DFT results

At the DFT-r2SCAN level, monoclinic BaCuTe₂(101̄) (space group P2₁/c, #14) shows a specific surface energy of 0.3 J/m^2.
According to DFT-HSE06, cubic Ba₆ZrS₈ (space group Fm3̄m, #225) has a calculated lowest direct bandgap of 3.16 eV and a calculated E_g^SOC of 3.12 eV.
According to r2SCAN+rVV10, tetragonal lead(II) titanate has a mean atomic volume of 13 Å³ per atom. In experiments on it, the volume is 12.67 Å³/atom (158 K, diffraction).
At the DFT-r2SCAN level, a neutral S vacancy defect (Vac_S) in monoclinic In₂HfS₃ (space group P2₁/m, #11) shows a change in total supercell magnetisation on introducing a vacancy of 0.00 Bohr magnetons.
According to r2SCAN+rVV10, Sc2HfN3 (space group C2/m) has a K_0 of 238 GPa.
According to DFT-r2SCAN, the (021) surface of Ba2CdAs2 (space group Cmc21) (remark: may be polar) has a specific surface energy of 0.7 J/m^2.
At the DFT-r2SCAN level, Nb2MoRu (space group Fm-3m) shows a crystal elongation from the Wulff construction of 1, a Wulff shape flatness of 1, a surface area fraction of the dominant form on the equilibrium crystal shape of 44 %, a weighted surface energy γ̄ (Wulff shape) of 2.857 J/m^2, a formation energy E_f of 5 nm NPs of 0.075 eV/atom and a particle sphericity from the Wulff construction of 0.97.
According to revTPSS, Rh6Ga19 (space group C2/m) has an E_f of -0.4 eV/atom.
At the DFT-r2SCAN level, monoclinic Sm(IO₃)₃ (samarium(III) iodate) (space group P2₁/c, #14) (remark: 4f levels left out) shows a calculated E_gap of 4.1 eV.
According to RPBE, monoclinic iron monogermanide(100) has a DFT-RPBE adsorption energy E_ads of O of 0.13 eV, a DFT-RPBE adsorption energy E_ads of C of 2.62 eV and a RPBE adsorption energy difference E_ads(C) − E_ads(O) of 2.48 eV.
At the DFT-r2SCAN level, BaB2O4 (space group R3c) shows a magnetization M of 0.0 μB/atom.
At the DFT-HSE06 level, monoclinic CaAl₂O₄ (calcium monoaluminate) (space group P2₁/m, #11) shows a frequency of the most intense IR-active phonon with the HSE06 hybrid functional of 482 cm⁻¹, a HSE06 I_IR of the most intense line of 1497 km/mol per formula unit, a volume-normalized sum of all IR mode intensities calculated with HSE06 of 72.59 km/mol per Å³, a HSE06 IR intensity ratio I_max/ΣI of 29 % and a frequency of the highest optical mode at Γ calculated with the HSE06 hybrid functional, neglecting LO–TO splitting of 751 cm⁻¹.
According to HSE06+D3, PtO2 (space group P63mc) has a magnetization M of 0.0 μB/atom.
According to DFT-r2SCAN, tetragonal YPd₅Te(001) (space group P4/mmm, #123) has a ΔE_H* (r2SCAN) of -0.61 eV, a *CO adsorption energy ΔE from r2SCAN of -1.31 eV and a r²SCAN adsorption energy difference ΔE_H − ΔE_CO of 0.70 eV.
At the r2SCAN+rVV10 level, orthorhombic Ti₃NbC₄ (space group Cmmm, #65) shows a shear modulus G of 211 GPa and a Young's modulus E of 506 GPa. When Ti0.75Nb0.25C (alloy, Fm-3m) is measured, the Young's modulus is 497 GPa (nanoindentation).
At the RPBE level, Zr6N5 (space group C2/m) shows a CO adsorption energy (RPBE) of -2.698 eV.
According to DFT-HSE06, CdZnGe2P4 (space group I-4) has a calculated lowest direct bandgap of 1.90 eV and a calculated E_g^SOC of 1.83 eV.
At the DFT-r2SCAN level, trigonal PrHfSbO₆ (space group P312, #149) shows a density ρ of 6.97 g cm⁻³ and a formation energy ΔE_cp relative to the most competing phases of 47 meV atom⁻¹.
At the DFT-r2SCAN level, cubic Zr₄Zn₂O(331) (space group Fd3̄m, #227) shows a specific surface energy of 1.9 J/m^2.
At the DFT-HSE06 level, orthorhombic CuHf₆N₄ (space group Cmcm, #63) shows a calculated E_gap of 0.0 eV.
According to r2SCAN+U, 12R-Ba₄CeMn₃O₁₂ has a mean atomic volume of 14 Å³ per atom. Measurements on it find a volume of 13.88 Å³/atom (diffraction).
According to r2SCANh, rhombohedral GaAlAsP (space group R3m, #160) has a mean atomic volume of 21 Å³ per atom.
At the DFT-r2SCAN level, orthorhombic Sc₅Pd₂Ga₅(012) (space group Immm, #71) shows a specific surface energy of 1.3 J/m^2.
According to DFT-HSE06, a neutral O vacancy defect (Vac_O) in orthorhombic HfSnO₄ (space group Cmmm, #65) (μ_O at the O-rich limit) has an E_form of 4.8 eV.